ordered Hg$_{0.5}$Zn$_{0.5}$S$_{0.5}$Se$_{0.5}$ (R3m), biaxially strained by +3% in the (0001) plane / Stillinger-Weber (force field) (remark: without LO-TO splitting) / highest zone-center phonon: 405 cm⁻¹
Sn3S2Se (Immm) / GGA-PBEsol (remark: without LO-TO splitting) / highest zone-center phonon: 195 cm⁻¹
PdRb$_{2}$C$_{2}$ (P$\bar{3}$m1), biaxially strained by +0.75% in the (0001) plane / GGA-PBE (remark: without LO-TO splitting) / highest zone-center phonon: 1825 cm⁻¹; vs experimental value: unstrained PdRb2C2 (P-3m1): highest zone-centre phonon 1842 cm⁻¹ (powder, Raman)
RuCoSn8 (I-4c2) / SevenNet-0 (machine-learned potential) (remark: without LO-TO splitting) / highest zone-center phonon: 167 cm⁻¹
NbTiSi$_{2}$ (Immm), -2.4% uniaxial deformation along [010] / GGA-PBEsol (remark: without LO-TO splitting) / highest zone-center phonon: 385 cm⁻¹
TiO$_{2}$ (I4$_{1}$/amd), fixed HfO$_{2}$ cell / GGA-PBEsol (remark: without LO-TO splitting) / highest zone-center phonon: 474 cm⁻¹; vs experimental value: unstrained TiO2 (rutile, P42/mnm): highest zone-centre phonon 826 cm⁻¹ (B2g, highest Raman-active mode)
cubic SrTiO3 (Pm-3m) / GGA-PBEsol (remark: without LO-TO splitting) / highest zone-center phonon: 535 cm⁻¹; vs experimental value: highest zone-centre phonon 546 cm⁻¹ (cubic perovskite, earlier experimental reports)
Co2IrSi6 (P-3m1) / PET-OMat-S (machine-learned potential) (remark: without LO-TO splitting) / highest zone-center phonon: 360 cm⁻¹
BiInSb$_{2}$ (P$\bar{4}$m2) / GGA-PBEsol (remark: without LO-TO splitting) / highest zone-center phonon: 156 cm⁻¹
CdI2-type MgBr2 (P-3m1), -1% biaxial strain in the (0001) plane / DFT-LDA (remark: doubtful; without LO-TO splitting) / highest zone-center phonon: 325 cm⁻¹
GaCoNa$_{2}$O$_{4}$ (C2/m) / r²SCAN (remark: without LO-TO splitting) / highest zone-center phonon: 594 cm⁻¹
ordered Hf$_{0.5}$Zr$_{0.5}$N (P4/mmm), biaxially strained by -0.8% in the (001) plane / GGA-PBE (remark: without LO-TO splitting) / highest zone-center phonon: 509 cm⁻¹
CdSe, sheet / PET-OMat-S (machine-learned potential) (remark: without LO-TO splitting) / highest zone-center phonon: 157 cm⁻¹
BiNbCu$_{2}$O$_{6}$ (R$\bar{3}$) / SevenNet-l3i5 (machine-learned potential) (remark: without LO-TO splitting) / highest zone-center phonon: 648 cm⁻¹
zinc-blende ScN (F$\bar{4}$3m) / PET-OMat-S+D3(BJ) (machine-learned potential) (remark: without LO-TO splitting) / highest zone-center phonon: 500 cm⁻¹; vs experimental value: ScN (Fm-3m): highest zone-centre phonon 340.7 cm⁻¹ (film, spectroscopic ellipsometry)
SiTeH$_{2}$ (P4/mmm) / rev-vdW-DF2 (remark: without LO-TO splitting) / highest zone-center phonon: 1153 cm⁻¹
wurtzite InP (P63mc), +1.6% uniaxial strain along [1-100], other dimensions held / SevenNet-l3i5 (machine-learned potential) (remark: without LO-TO splitting) / highest zone-center phonon: 326 cm⁻¹; vs experimental value: unstrained InP (zincblende, F-43m): highest zone-centre phonon 308.2 cm⁻¹ (4.2 K, quoted from earlier work)
HfSi$_{3}$C$_{4}$ (P3m1) / GFN1-xTB (tight binding) (remark: without LO-TO splitting) / highest zone-center phonon: 846 cm⁻¹
Ag2In2Sn (Cm) / PET-OMAD-S (machine-learned potential) (remark: without LO-TO splitting) / highest zone-center phonon: 140 cm⁻¹
Au$_{5}$As (R32) / SevenNet-l3i5 (machine-learned potential) (remark: without LO-TO splitting) / highest zone-center phonon: 104 cm⁻¹
Ga$_{3}$AsSb$_{2}$ (I$\bar{4}$m2) / GGA-PBE (remark: without LO-TO splitting) / highest zone-center phonon: 233 cm⁻¹
WC-type MoC / PET-OMat-S (machine-learned potential) (remark: without LO-TO splitting) / highest zone-center phonon: 586 cm⁻¹
In2GaPAs2 (Imm2), +0.5% biaxial strain in the (100) plane / MACE-MPA-0 (machine-learned potential) (remark: without LO-TO splitting) / highest zone-center phonon: 305 cm⁻¹
Ti3TaCo8 (R3m) / PET-OMat-S (machine-learned potential) (remark: without LO-TO splitting) / highest zone-center phonon: 362 cm⁻¹
ordered Ga$_{0.5}$Al$_{0.5}$As$_{0.5}$Sb$_{0.5}$ (R3m) / GGA-PBE (remark: without LO-TO splitting) / highest zone-center phonon: 339 cm⁻¹
ReO3-type WO$_{3}$, +3% equibiaxial strain in (001), other strain components zero / PET-OMat-S (machine-learned potential) (remark: without LO-TO splitting) / highest zone-center phonon: 585 cm⁻¹
MgAlGaO4 (Imma) / GGA-PBEsol (remark: without LO-TO splitting) / highest zone-center phonon: 709 cm⁻¹
ordered In$_{0.2}$Ga$_{0.6}$Al$_{0.2}$Sb (Imm2) / GGA-PBE (remark: without LO-TO splitting) / highest zone-center phonon: 310 cm⁻¹
Ga (Cmce), +1% biaxial strain in the (100) plane, other dimensions held / SevenNet-0 (machine-learned potential) (remark: doubtful: it relaxed to a cell whose proportions differ from the given one's by over 8%; without LO-TO splitting) / highest zone-center phonon: 177 cm⁻¹; vs experimental value: unstrained Ga (Cmce): highest zone-centre phonon 246 cm⁻¹ (Raman scattering)
Cd$_{2}$SrAs$_{2}$ (P$\bar{3}$m1), biaxially strained by -2.4% in the (0001) plane / PET-MAD-S 1.6 (machine-learned potential) (remark: without LO-TO splitting) / highest zone-center phonon: 174 cm⁻¹
CuPt-ordered GaP$_{0.5}$As$_{0.5}$ (R3m) / GGA-PBE (remark: without LO-TO splitting) / highest zone-center phonon: 337 cm⁻¹
ordered Sn$_{0.5}$Ge$_{0.25}$Si$_{0.25}$ (Pmm2), biaxially strained by -2% in the (001) plane / PET-OMat-S (machine-learned potential) (remark: without LO-TO splitting) / highest zone-center phonon: 330 cm⁻¹